First-principles data

When CuPt-type InAlP$_{2}$ (under 2 GPa) is calculated with r²SCAN+rVV10, the cell volume per atom is 22.3 Å³ per atom. When Fe1 La2 Ni1 O6 (R$\bar{3}$) is calculated with PET-OMat-S (machine-learned potential), the polycrystalline shear modulus in the Voigt-Reuss-Hill approximation is 66.65 GPa, the Hill-averaged Young's modulus is 173.6 GPa, the C11 is 240.2 GPa, the C12 is 113.1 GPa, the C13 is 91.76 GPa and the C33 is 247.2 GPa. When unstrained ZrN (Fm-3m) is measured, the band gap is 0 eV (a metal, no gap). We ran HSE06 hybrid DFT on rock-salt ZrN (Fm-3m) (-2.4% biaxial strain in the (111) plane, other dimensions held) and found that its theoretical electronic band gap is 0.00 eV. We ran r2SCAN meta-GGA on In2 Rh1 Sc3 (P4/mmm) and found that its lowest optical phonon frequency at Γ (imaginary shown as negative) is 71.66 cm-1. We ran GGA-PBEsol on Cd1 Mg1 Te4 Zn2 (I$\bar{4}$2m) and found that its formation enthalpy is -0.49 eV per atom. When θ-manganese mononitride (I4/mmm) (under uniaxial strain of -1.5% in the [110] direction) is calculated with GGA-PBEsol, the cell volume per atom is 8.4 Å³ per atom. We ran PET-OMat-S (machine-learned potential) on Ge1 P1 Sb1 Zn1 (Cc) and found that its incompressibility is 56 GPa. We ran EAM (force field) on Ag1 Al4 Mg1 (C2/m) and found that its lowest optical phonon frequency at Γ (imaginary shown as negative) is 75.62 cm-1.